DFT results

r2SCAN gives Ni5PtSn2 (I4/mmm) a bulk modulus B0 of 193 GPa.
r2SCAN gives Ge3O4 (P42/mbc) a bulk modulus B0 of 88 GPa.
r2SCAN predicts that EuAg2 (Imma) has a bulk modulus B0 of 52 GPa.
r2SCAN+rVV10 predicts that C14H10N4 (P-1) has a bulk modulus B0 of 18 GPa.
r2SCAN+rVV10 predicts that CsMnAs (P4/nmm) has a bulk modulus B0 of 25 GPa.
r2SCAN gives Hf5Sb9 (P4/n) a bulk modulus B0 of 92 GPa.
In the lab, Sr2VO4 (I4/mmm) shows a bulk modulus of 135 GPa (powder, Vinet fit). r2SCAN+U gives Sr2VO4 (P21/c) a bulk modulus B0 of 87 GPa.
r2SCAN predicts that Sc4SnGeC2 (P-6m2) has a bulk modulus B0 of 105 GPa.
r2SCAN+U gives YCoF6 (C2) a bulk modulus B0 of 46 GPa.
r2SCAN predicts that monoclinic strontium orthosilicate has a bulk modulus B0 of 92 GPa.
r2SCAN gives La6Zn2Ga (Fmmm) a bulk modulus B0 of 37 GPa.
r2SCAN predicts that CaRhPtSi2 (I-4m2) has a bulk modulus B0 of 135 GPa.
r2SCAN gives La2MgPt3Zn4 (P-4m2) a bulk modulus B0 of 98 GPa.
r2SCAN gives CaLaCuSe2S (Cmcm) a bulk modulus B0 of 53 GPa.
r2SCAN predicts that ScZrPt2Sn2 (R3m) has a bulk modulus B0 of 131 GPa.
r2SCAN gives ScMgAuIn (F-43m) a bulk modulus B0 of 83 GPa.